First-principles data

rhombohedral SbGaPAs (R3m) | PBE | volume 29 Å³ per atom
hexagonal TiAl (P-6m2), (11-20) in-plane biaxial strain of +1.6% | EAM (force field) | volume 18 Å³ per atom
MnCoNi2 (R3m) | PBEsol | volume 11 Å³ per atom
InGa2N2Sb (Imm2), +2% biaxial strain in the (001) plane | PBEsol | volume 17 Å³ per atom
α-quartz SiO2 (P3221), +1% uniaxial strain along [0001] | Vashishta (force field) | volume 13 Å³ per atom [expt.: unstrained SiO2 (P3121): volume 12.58 Å³/atom (diffraction)]
ZrTiSe4 (P2/c) | PBE | volume 25 Å³ per atom [expt.: ZrTiSe4 (P2/m): volume 23.13 Å³/atom (diffraction)]
orthorhombic TaV3O8 (Cmmm), (100) in-plane biaxial strain of +0.8% | PET-OMat-S (machine-learned potential) | volume 11 Å³ per atom
orthorhombic Cu6ZnBi (Pmm2), (010) in-plane biaxial strain of +1% | PBE | volume 15 Å³ per atom
tetragonal Pb3Zn3S2Se4 (P4mm) | r²SCAN | volume 24 Å³ per atom
NaCrTe2 (R-3m) | PBE | volume 27 Å³ per atom
rhombohedral HgIn (R-3m) | PBE | volume 27 Å³ per atom [expt.: volume 24.12 Å³/atom (diffraction)]
rhombohedral CdCl2 (R-3m) | PET-OMat-S+D3(BJ) (machine-learned potential) | volume 25 Å³ per atom [expt.: volume 24.94 Å³/atom (diffraction)]
orthorhombic TiNiSi4 (Amm2), at 2.5 GPa | PBEsol | volume 13 Å³ per atom
Li2BiNbO6 (R3) | PET-MAD-S 1.6+D3(BJ) (machine-learned potential) | volume 11 Å³ per atom
BaYMn2O5 (P4/mmm), -2.4% uniaxial strain along [001] | PET-OMat-S (machine-learned potential) (remark: not the ground state) | volume 14 Å³ per atom [expt.: unstrained BaYMn2O5 (P4/nmm): volume 13.08 Å³/atom (diffraction)]
monoclinic MnFe2 (C2/m) | MEAM (force field) (remark: doubtful) | volume 12 Å³ per atom